{"formula": "orthorhombic Ca2Al3", "sg": "Fdd2, no. 43", "xc": "r2SCAN", "EPC constant λ": 0.377, "electronic mean free path ℓ at room temperature [nm]": 5.050}
{"formula": "cubic Pt2CuZn", "sg": "Fm-3m, no. 225", "xc": "PBEsol", "EPC constant λ": 0.081, "electronic mean free path ℓ at room temperature [nm]": 62.77}
{"formula": "rock-salt zirconium nitride", "case": "biaxial ε_∥ = -0.8%, (110) plane", "xc": "r2SCAN", "EPC constant λ": 0.820, "electronic mean free path ℓ at room temperature [nm]": 4.978, "measured": "unstrained ZrN (Fm-3m): electron–phonon coupling constant 0.627 (by McMillan's formula from the critical temperature)"}
{"formula": "cubic K2ZrTaO6", "sg": "Fm-3m, no. 225", "xc": "r2SCAN", "remark": "doubtful", "EPC constant λ": 0.133, "electronic mean free path ℓ at room temperature [nm]": 5.947}
{"formula": "orthorhombic Ti3W", "sg": "Cmcm, no. 63", "xc": "PBEsol", "remark": "doubtful", "EPC constant λ": 1.619, "electronic mean free path ℓ at room temperature [nm]": 1.095}
{"formula": "orthorhombic MoNiSi", "sg": "Imma, no. 74", "xc": "PBEsol", "EPC constant λ": 0.454, "electronic mean free path ℓ at room temperature [nm]": 3.760}
{"formula": "orthorhombic osmium diboride", "sg": "Pmmn, no. 59", "case": "at 6 GPa", "xc": "r2SCAN", "EPC constant λ": 0.473, "electronic mean free path ℓ at room temperature [nm]": 7.172, "measured": "OsB2 (orthorhombic, Pmmn) at ambient pressure: electron–phonon coupling constant 0.41 (ceramic, by McMillan's formula, heat capacity and Tc)"}
{"formula": "TaV2Ge6", "sg": "C222", "case": "on the lattice of TaNb2Ge6", "xc": "PBEsol", "EPC constant λ": 0.686, "electronic mean free path ℓ at room temperature [nm]": 2.843}
{"formula": "orthorhombic YRhAuCu", "sg": "Pmmm, no. 47", "xc": "r2SCAN", "EPC constant λ": 0.082, "electronic mean free path ℓ at room temperature [nm]": 50.60}
{"formula": "fluorite-type LuH2", "sg": "Fm-3m", "xc": "r2SCAN", "EPC constant λ": 0.326, "electronic mean free path ℓ at room temperature [nm]": 10.24}
{"formula": "orthorhombic WRhPt", "sg": "Imm2, no. 44", "xc": "r2SCAN", "EPC constant λ": 0.422, "electronic mean free path ℓ at room temperature [nm]": 8.438}
{"formula": "Ti4Mo3Ir", "sg": "Pmmm", "xc": "r2SCAN", "EPC constant λ": 0.974, "electronic mean free path ℓ at room temperature [nm]": 2.825}
{"formula": "orthorhombic HfTiC2", "sg": "Pmmn, no. 59", "xc": "r2SCAN", "EPC constant λ": 0.224, "electronic mean free path ℓ at room temperature [nm]": 18.91}
{"formula": "monoclinic TiAl6", "sg": "C2/m, no. 12", "xc": "PBEsol", "EPC constant λ": 0.672, "electronic mean free path ℓ at room temperature [nm]": 4.320}
{"formula": "ScTiCo4", "sg": "F-43m", "xc": "r2SCAN", "EPC constant λ": 0.368, "electronic mean free path ℓ at room temperature [nm]": 2.764}
{"formula": "tetragonal yttrium nickel borocarbide", "sg": "I4/mmm, no. 139", "case": "biaxial ε_∥ = +1.2%, (100) plane", "xc": "r2SCAN", "EPC constant λ": 0.948, "electronic mean free path ℓ at room temperature [nm]": 3.190}